Formula	Space group	System	Method	Result	experimental value
chalcopyrite copper gallium telluride	-	+1.5% uniaxial strain along [110]	HSE06	lowest Γ-point phonon frequency excluding acoustic modes (imaginary reported as negative) 57.71 cm-1	-
MgAgP	P4/nmm, tetragonal	-	PBEsol	arithmetic mean of the Voigt and Reuss shear moduli 36.45 GPa; Young's modulus (Voigt–Reuss–Hill average) 96.12 GPa; second-order elastic constant C$_{11}$ 139.6 GPa; second-order elastic constant C$_{12}$ 45.16 GPa; second-order elastic constant C$_{13}$ 71.94 GPa; second-order elastic constant C$_{33}$ 142.6 GPa	-
ScV$_3$Ru$_4$	P4/mmm, tetragonal	-	MACE-MPA-0 (machine-learned potential)	arithmetic mean of the Voigt and Reuss shear moduli 90.34 GPa; Young's modulus (Voigt–Reuss–Hill average) 239.1 GPa; second-order elastic constant C$_{11}$ 353.4 GPa; second-order elastic constant C$_{12}$ 166.1 GPa; second-order elastic constant C$_{13}$ 166.3 GPa; second-order elastic constant C$_{33}$ 327.9 GPa	-
Au$_2$In	Fd$\bar{3}$m, cubic	-	PBEsol	incompressibility 111 GPa	-
SrMgCu$_2$Ge$_2$	P$\bar{3}$m1, trigonal	on the lattice of SrMgZn2Ge2	SCAN	density of electronic states g(E) within roughly 0.2 eV on either side of the Fermi level 0.451 states/eV per atom	-
vacancy-ordered double perovskite Cs2TeCl6	Fm-3m	-	HSE06	atomic volume 34.3 A^3/atom	volume 31.65 Å³/atom (diffraction)
SrAl$_2$Te$_4$	P4/nbm, tetragonal	-	PBEsol	a-axis lattice constant 8.188 Å; unit-cell parameter c 6.661 Å; mass per unit volume 4.849 g/cm^3; ⟨d$_{NN}$⟩ 2.751 Å; mean Te–neighbor distance (2 nearest neighbors) 2.637 Å	-
Na$_2$LiTaS$_4$	P$\bar{4}$2m, tetragonal	+2% uniaxial strain along [100], other dimensions held	HSE06	⟨d$_{NN}$⟩ 2.454 Å; shortest center-to-vertex distance in the Li coordination polyhedron 2.509 Å; distance from Li to its farthest first-shell neighbor 2.509 Å	-
Cs$_3$Ta$_2$BiO$_9$	P$\bar{3}$m1, trigonal	-	HSE12	theoretical smallest direct gap 2.378 eV	-
Hf$_3$Se$_4$Te$_2$	P$\bar{3}$m1, trigonal	-	rev-vdW-DF2	atomic volume 27.2 A^3/atom	-
NaGeSb	P6$_3$mc, hexagonal	-	HSEsol+SOC	theoretical bandgap 0.38 eV	-
Ti$_3$Mn$_2$Fe	P4/mmm, tetragonal	+3% biaxial strain in the (001) plane	LDA (VWN)	density of electronic states g(E) within roughly 0.2 eV on either side of the Fermi level 0.955 states/eV per atom; spin polarization P close to the Fermi level -14.48 %; max. atomic spin moment m$_s$ 0.507 Bohr magnetons	-